First-principles data

r2SCAN predicts that Zr5Te4 (I4/m) has an atomic volume of 25.4 Å³/atom. Experiment gives it a volume of 24.74 Å³/atom (293 K, diffraction).